rhombohedral ZnK₄Sb₂ in R3̄m; r2SCAN; calculated band gap 1.32 eV
tetragonal palladium(II) sulfide in P4₂/mmc; r2SCAN; calculated band gap 0.00 eV; vs measured: PdS (P42/m): band gap 1.6 eV (approximate, n-type)
SmVO4 in I41/a; HSE06; calculated band gap 0.00 eV
monoclinic SnIr₂Sr₂ in C2/c; HISS; calculated band gap 0.00 eV
orthorhombic Nb₃Ta₅Sc in Imm2; r2SCAN+D3(BJ)+SOC; calculated band gap 0.00 eV
tetragonal Ga₂Ni₂Ba in I4/mmm, (100)-oriented surface, 8.3 Å film; HSE06; calculated band gap 0.00 eV
WSSe in Pnnm; B3PW91; calculated band gap 2.03 eV; vs measured: WSSe (P3m1): optical gap 1.84 eV (film, 1 layer, photoluminescence band centre)
Ti2MoAu in P4/mmm, (110) surface, 11.3 Å film; HSEsol; calculated band gap 0.00 eV
trigonal CoFe₄Mn in P3m1; HSE06; calculated band gap 0.00 eV
molybdenum phosphide, (110)-oriented film, about 8 Å thick, with As for the outermost P; HSE12; calculated band gap 0.00 eV
hexagonal Ga₃PdAgRhY₃ in P6̄; LAK; calculated band gap 0.00 eV
tetragonal ZnRu₅Ta₄ in P4/mmm, (110)-oriented surface, 8.9 Å film; PBEsol; calculated band gap 0.00 eV
monoclinic InYSe₃ in P2₁/m; HSE06; calculated band gap 2.25 eV
orthorhombic MgRb₂ClBr₃ in Immm; evGW0@r2SCAN; calculated band gap 6.81 eV
KCN in Cc, (010) surface, 4.4 Å film; r2SCAN; calculated band gap 6.01 eV
hexagonal AgAu₅ in P6̄2m, (101̄0)-oriented surface, 8.6 Å film; HSE06; calculated band gap 0.00 eV
cubic MoLuRa₂O₆ in Fm3̄m; PBEsol; calculated band gap 0.00 eV
orthorhombic Sc₂SrS₃O in Cmc2₁; HSE06; calculated band gap 1.88 eV
monoclinic HgCsBrI₂ in P2₁/m, (100)-oriented surface, 7.8 Å film; HISS; calculated band gap 4.00 eV
Ag8Sn in I4/mmm; HSE06; calculated band gap 0.00 eV
V3Mo3Si2 in R32, (10-10) surface, 9.7 Å film; vdW-DF3-opt2; calculated band gap 0.00 eV
Cd5SSe2Te2 in Cm, (010) surface, 4.4 Å film; HISS; calculated band gap 3.10 eV
monoclinic ScOF in P21/c, (010) surface, 7.7 Å film; r2SCAN; calculated band gap 3.15 eV
cubic SnCoRhTi in F4̄3m, (110)-oriented surface, 4.4 Å film; r2SCAN (remark: not the ground state; doubtful); calculated band gap 0.00 eV
Zr4Ti2Ni9 in Cm; HSE06; calculated band gap 0.00 eV
rhombohedral Cd₄MgTe₅ in R3m, (112̄0)-oriented surface, 9.2 Å film; HSE06; calculated band gap 2.38 eV
monoclinic Ga₃AlIn₃P₂As₅ in Cm; LDA; calculated band gap 0.26 eV
PbBi2Po4 in R-3m, sheet, 1 layer; HSE06; calculated band gap 0.82 eV
Sc4CP2 in Pbam; r2SCAN; calculated band gap 0.00 eV
orthorhombic Zn₃Hg₂Se₅ in Imm2, (100)-oriented surface, 6.2 Å film; r2SCAN; calculated band gap 1.65 eV
Nb₃Ti₃Zr, (001)-oriented film, about 15 Å thick (on the ordered crystal's own axes), with Hf for the outermost Zr; HSE06; calculated band gap 0.00 eV
trigonal In₂TeSe in P3̄m1, 2D sheet, 1 layer; HSE12s; calculated band gap 1.93 eV